trigonal barium zirconium borate (BaZr(BO$_3$)$_2$) (#163) | r²SCAN | theoretical energy gap 4.83 eV
monoclinic sodium aluminum sulfate (NaAl(SO$_4$)$_2$) (#12) | HSE | theoretical energy gap 7.71 eV
cubic OsCoFe$_2$ (#225) | r2SCAN+rVV10 | theoretical energy gap 0.00 eV
orthorhombic Au$_5$S$_2$Br (#74) | HSE | theoretical energy gap 1.81 eV
Cs2PSe5 (P-1) | r2SCAN+rVV10 | theoretical energy gap 1.72 eV
double perovskite RuErSr$_2$O$_6$ | GGA-PBE (remark: 4f levels left out) | theoretical energy gap 0.40 eV
K5As2O4(N3)3 (Cm) | r2SCAN+rVV10 | theoretical energy gap 4.05 eV
hexagonal BiPd (#191) | GGA-PBE | theoretical energy gap 0.00 eV; vs experiment: BiPd (orthorhombic, Cmc21): band gap 0 eV (a metal, no gap)
spinel magnesium thioaluminate | HSE | theoretical energy gap 3.51 eV; vs experiment: MgAl2S4 (Pnma): optical gap 4.33 eV (at 13 K, by optical absorption, on a single crystal)
scheelite-type lutetium orthovanadate | HSE | theoretical energy gap 4.17 eV; vs experiment: LuVO4 (I41/amd): band gap 3.87 eV (luminescence excitation spectra)
tetragonal Bi$_3$TlO$_4$Br$_2$ (#123) | HSE | theoretical energy gap 2.10 eV
Sc3As2 (P4/mbm) | r²SCAN | theoretical energy gap 0.00 eV
MgHg3Se4 (I-42m) | HSE | theoretical energy gap 0.78 eV
orthorhombic gold(I) chloride (AuCl) (#67) | HSE | theoretical energy gap 2.79 eV
rhombohedral AuSiP (#160) | HSE | theoretical energy gap 1.38 eV
tetragonal AgCsTe (#129) | HSE | theoretical energy gap 1.75 eV